thiospinel CuV₂S₄ was studied in optB86b-vdW, where its V/N equals 16.7 A^3/atom. Measurements on Sn2Ta2O7 (Fd-3m) find a volume of 13.08 Å³/atom (diffraction). Sn2Ta2O7 [Fd-3m] was studied in MS2, where its V/N equals 13.6 A^3/atom. In experiments on Mn3Sn (P63/mmc), the volume is 15.77 Å³/atom (diffraction). Mn3Sn [P63/mmc] was studied in LDA, where its V/N equals 12.8 A^3/atom. As measured, PtS (P42/mmc) has a volume of 18.36 Å³/atom (diffraction). Within HSE06, PtS (platinum(II) sulfide) [P4₂/mmc] is found to have a V/N of 18.6 A^3/atom. In experiments on Be2SiO4 (R-3), the volume is 8.85 Å³/atom (diffraction). Within HSE06, phenacite (beryllium silicate) is found to have a V/N of 8.8 A^3/atom. Measurements on NbNi3 (Pmmn) find a volume of 12.32 Å³/atom (diffraction). NbNi₃ [Pmmn] was studied in BEEF-vdW, where its V/N equals 12.6 A^3/atom. As measured, Cs2CO3 (P21/c) has a volume of 21.21 Å³/atom (diffraction). Within revPBE+D3, Cs₂CO₃ (cesium carbonate) [P2₁/c] is found to have a V/N of 22.4 A^3/atom. In experiments on K2ReH9 (P-62m), the volume is 12.30 Å³/atom (diffraction). Within r²SCAN+D3, K₂ReH₉ (potassium nonahydridorhenate) [P-62m] is found to have a V/N of 11.6 A^3/atom. When Cs2Hg3I8 (Cm) is measured, the volume is 45.23 Å³/atom (294 K, diffraction). Within revTPSS, Cs₂Hg₃I₈ [Cm] (remark: it relaxed far from the starting structure) is found to have a V/N of 51.6 A^3/atom. Measurements on ScF3 (Pm-3m) find a volume of 16.15 Å³/atom (300 K, diffraction). Within SCAN, ScF3 [Pm-3m] is found to have a V/N of 16.2 A^3/atom. chalcopyrite CdSiAs2 [I-42d] was studied in GGA-PBE, where its V/N equals 24.6 A^3/atom. Measurements on AgCd2GaS4 (Pmn21) find a volume of 23.30 Å³/atom (293 K, diffraction). wurtz-stannite AgCd₂GaS₄ was studied in HSEsol, where its V/N equals 22.8 A^3/atom. In the lab, H3PO4 (P21/c) shows a volume of 9.51 Å³/atom (295 K, diffraction). Within r²SCAN, H₃PO₄ (phosphoric acid) [P2₁/c] is found to have a V/N of 10.0 A^3/atom. Experimentally, SmFeO3 (Pnma) has a volume of 11.64 Å³/atom (296 K, diffraction). orthorhombic perovskite samarium orthoferrite was studied in rVV10, where its V/N equals 12.0 A^3/atom. Sc₅Ga₃ [P6₃/mcm] was studied in B3LYP, where its V/N equals 21.8 A^3/atom. As measured, RbBiGeS4 (P21/c) has a volume of 27.41 Å³/atom (153 K, diffraction). Within r²SCAN, RbBiGeS₄ [P2₁/c] is found to have a V/N of 28.4 A^3/atom.